According to r2SCAN+rVV10, SrGa₂O₄ (strontium gallate) (P2₁/c) has a cohesive energy of 5.27 eV per atom.
At the DD-RSH-CAM with spin-orbit coupling level, CsSnI3 (Pnma) (on the r2SCAN+rVV10 structure) (remark: it relaxed far from the starting structure) shows a calculated least direct gap of 0.97 eV.
According to revPBE+D3, BaSO₄ (barium sulfate) (Pnma) has a calculated band gap of 6.30 eV.
At the B3LYP level, rock-salt LiCl (Fm-3m) shows an electronic permittivity of 2.76. Measurements on it find an electronic permittivity of 2.75.
At the DFT (LDA) level, Na₂WO₄ (sodium tungstate) (Fd3̄m) shows a lattice constant a of 8.931 Å. Experimentally, it has a = 9.13 Å (298 K, time-of-flight neutron powder diffraction).
According to LAK, GdAl2 (Fd-3m) has a net moment of 2.49 μB/atom. Measurements on GdAl2 (Fd-3m) find a saturation moment per atom of 2.37 μB.
According to HSE06+D3, hcp Cd (P63/mmc) has a bulk modulus of 64 GPa. Experiment gives it a bulk modulus of 47.1 GPa.
At the RPBE level, hcp scandium shows a bulk modulus of 51 GPa. As measured, it has a bulk modulus of 56.7 GPa (298 K).
At the DFT (r2SCAN) level, α-rhodium(III) oxide shows an energy of formation of -0.88 eV/atom. Experiment gives Rh2O3 (phase not stated) a formation enthalpy of -0.79263 eV/atom (298 K).
At the HSE06+D3 level, RbTiO(PO₄) (rubidium titanyl phosphate) (Pna2₁) shows a calculated band gap of 4.93 eV. As measured, RbTiO(PO4) (Pna21) has an optical gap of 3.35 eV (along b, polarized transmission).
According to RPBE, half-Heusler LiCdP has an energy of formation of -0.47 eV/atom.
At the DFT-PBEsol level, rock-salt CoO (Fm-3m) shows a volume of 8.8 Å³/atom. Experiment gives it a volume of 9.68 Å³/atom (diffraction).
According to PBE+D3, scheelite calcium tungstate has an energy of formation of -2.70 eV/atom. Measurements on it find a formation enthalpy of -1645.2 kJ/mol (single crystal, 298 K).
According to PBE+D3, skutterudite cobalt triarsenide has a volume of 17.0 Å³/atom. In the lab, it shows a volume of 17.26 Å³/atom (diffraction).
According to LAK, monoclinic germanium phosphide (on the r2SCAN+rVV10 structure) has a calculated least direct gap of 1.30 eV. Experimentally, it has a band gap of 0.9 eV.
According to rev-vdW-DF2, GdPd intermetallic (Cmcm) has an energy of formation of -0.89 eV/atom. When it is measured, the formation enthalpy is -165 kJ/mol (by direct synthesis calorimetry).
According to PBE0, HoPO₄ (holmium phosphate) (I4₁/amd) (remark: without LO-TO splitting) has a top optical phonon of 1077 cm-1. Experimentally, it has a highest zone-centre phonon of 1057 cm⁻¹ (Raman).
According to PBE+D3, chalcopyrite copper indium diselenide (I4̄2d) has a bulk modulus of 60 GPa. Experimentally, it has a bulk modulus of 72 GPa (X-ray diffraction in a diamond anvil cell).
At the BEEF-vdW level, shandite-type Co₃Sn₂S₂ shows a longitudinal speed of sound of 4.83 km/s, a transverse speed of sound of 2.76 km/s and a Debye temperature of 360 K.
At the hybrid DFT (HSE06) level, C15 LaRu₂ shows an energy of formation of -0.13 eV/atom.
At the DFT-PBEsol level, Rb₃Sb₂Br₉ (P3̄m1) shows a calculated least direct gap of 1.71 eV. Experiment gives it an optical gap of 2.48 eV (at an unstated temperature).
At the PBE0 level, β-cesium sulfate shows a calculated least direct gap of 7.61 eV.
At the QSGW level, tetragonal bismuth oxyiodide (on the r2SCAN+rVV10 structure) shows a calculated least direct gap of 3.24 eV. When BiOI (P4/nmm) is measured, the smallest direct gap is 1.94 eV (298 K, optical absorption).
At the LAK level, alpha-germanium monosulfide shows a calculated band gap of 1.66 eV. When it is measured, the band gap is 1.74 eV (orthorhombic, 4.2 K).
According to HSE06+D3, SrGe2 (P-3m1) has an energy of formation of -0.60 eV/atom.
At the DFT-PBE level, half-Heusler LaPdBi shows an elastic constant C33 of 122 GPa, an elastic constant C44 of 28.0 GPa and an elastic constant C66 of 28.0 GPa.
At the r2SCANh level, KY(TeO₃)₂ (Pnma) (on the r2SCAN structure) shows a calculated least direct gap of 4.14 eV.
At the BLYP level, cubic SrTiO3 (Pm-3m) shows a highest phonon at Γ with LO-TO splitting of 709 cm⁻¹.
According to revPBE, MgTe₂O₅ (Pbcn) has a calculated least direct gap of 2.48 eV.
According to LAK, xenotime yttrium phosphate (remark: without LO-TO splitting) has a top optical phonon of 1053 cm-1. Experiment gives it a highest zone-centre phonon of 1058 cm⁻¹ (Raman).
According to AM05, Rb2CuVS4 (Fddd) has a lattice constant a of 5.378 Å, a lattice constant b of 13.533 Å and a lattice constant c of 23.808 Å. In the lab, Rb2CuVS4 (Fddd) shows a = 5.448, b = 13.31, c = 23.431 Å (X-ray diffraction, on the paper's own axes).
At the r2SCAN+rVV10 level, zinc-blende AlP (F-43m) shows a cohesive energy of 4.37 eV per atom. Experiment gives it a cohesive energy of 186.85 kcal/mol (sphalerite, heat of atomization from formation and evaporation heats).